DFT results

rock-salt SrS in Fm-3m by DFT-PBE -> Poisson's ratio (Hill average) 0.228, longitudinal speed of sound in a polycrystal 5.066 km/s, transverse speed of sound in a polycrystal 3.008 km/s, elastic Debye temperature 327.6 K
InB₃N₄ in #215 by DFT-PBEsol -> Poisson's ratio (Hill average) 0.271, Vickers hardness (empirical estimate) 22.70 GPa, longitudinal speed of sound in a polycrystal 9.498 km/s, transverse speed of sound in a polycrystal 5.327 km/s, elastic Debye temperature 883.8 K
MgCu2-type SrAl2 in Fd-3m by DFT-PBEsol -> Poisson's ratio (Hill average) 0.193, longitudinal speed of sound in a polycrystal 5.545 km/s, transverse speed of sound in a polycrystal 3.419 km/s, elastic Debye temperature 394.9 K
rocksalt ZrN in #225 by DFT-PBEsol -> Poisson's ratio (Hill average) 0.250, longitudinal speed of sound in a polycrystal 8.107 km/s, transverse speed of sound in a polycrystal 4.680 km/s, elastic Debye temperature 679.3 K [experiment: Poisson's ratio 0.25, Debye temperature 515 K (calorimetric, heat capacity)]
zincblende AlP in #216 by PET-OMAD-S (machine-learned potential) -> Poisson's ratio (Hill average) 0.279, longitudinal speed of sound in a polycrystal 7.716 km/s, transverse speed of sound in a polycrystal 4.272 km/s, elastic Debye temperature 518.0 K [experiment: Debye temperature 687 K (300 K)]
cubic SrF₂ by optB88-vdW -> Poisson's ratio (Hill average) 0.298, longitudinal speed of sound in a polycrystal 5.302 km/s, transverse speed of sound in a polycrystal 2.846 km/s, elastic Debye temperature 371.4 K [experiment: Poisson's ratio 0.287 (300 K, Hill average of single-crystal elastic constants), longitudinal speed of sound 5.228 km/s (260 K, Hill average of single-crystal elastic constants), transverse speed of sound 2.845 km/s (300 K, Hill average of single-crystal elastic constants), Debye temperature 382 K (fluorite, low-temperature limit)]
rocksalt CaTe by DFT (LDA) -> Poisson's ratio (Hill average) 0.241, longitudinal speed of sound in a polycrystal 4.198 km/s, transverse speed of sound in a polycrystal 2.452 km/s, elastic Debye temperature 260.8 K
zinc-blende GaP in F-43m, -1.2% biaxial strain in the (001) plane by DFT-PBEsol -> Poisson's ratio (Hill average) 0.253, longitudinal speed of sound in a polycrystal 6.192 km/s, transverse speed of sound in a polycrystal 3.560 km/s, elastic Debye temperature 434.9 K [experiment: unstrained GaP (F-43m): Poisson's ratio 0.31 (single crystal), longitudinal speed of sound 6.32 km/s (298 K), transverse speed of sound 3.75 km/s; unstrained GaP (cubic, F-43m): Debye temperature 445 K (300 K)]
sphalerite-type CdSe, -1% biaxial strain in the (001) plane by DFT-PBEsol -> Poisson's ratio (Hill average) 0.369, longitudinal speed of sound in a polycrystal 3.582 km/s, transverse speed of sound in a polycrystal 1.632 km/s, elastic Debye temperature 180.4 K [experiment: unstrained CdSe (P63mc): Poisson's ratio 0.37, longitudinal speed of sound 3.57 km/s (single crystal, low temperature, resonant Brillouin scattering), transverse speed of sound 1.54 km/s (single crystal, 300 K, piezoelectrically active shear mode), Debye temperature 181 K]
CsBr in #221, on the lattice of CsCl by DFT (r2SCAN) -> Poisson's ratio (Hill average) 0.279, longitudinal speed of sound in a polycrystal 3.178 km/s, transverse speed of sound in a polycrystal 1.760 km/s, elastic Debye temperature 177.7 K [experiment: unstrained CsBr (CsCl type, Pm-3m): Poisson's ratio 0.263 (single crystal, 286 K, Hill average of single-crystal constants, ultrasonic pulse), longitudinal speed of sound 2.478 km/s (single crystal, 298 K, Hill average of single-crystal constants, ultrasonic pulse), transverse speed of sound 1.408 km/s (single crystal, 298 K, Hill average of single-crystal constants, ultrasonic pulse), Debye temperature 118 K (298 K, diffraction, X-ray Debye-Waller factors)]
AgI in F-43m by DFT-PBEsol -> Poisson's ratio (Hill average) 0.412, longitudinal speed of sound in a polycrystal 2.711 km/s, transverse speed of sound in a polycrystal 1.050 km/s, elastic Debye temperature 110.0 K [experiment: longitudinal speed of sound 2.28 km/s (B3, polycrystal), transverse speed of sound 0.86 km/s (B3, polycrystal), Debye temperature 134 K (zincblende); AgI (β, P63mc): Poisson's ratio 0.4]
rocksalt ScAs by DFT-PBE -> Poisson's ratio (Hill average) 0.240, longitudinal speed of sound in a polycrystal 5.724 km/s, transverse speed of sound in a polycrystal 3.347 km/s, elastic Debye temperature 403.1 K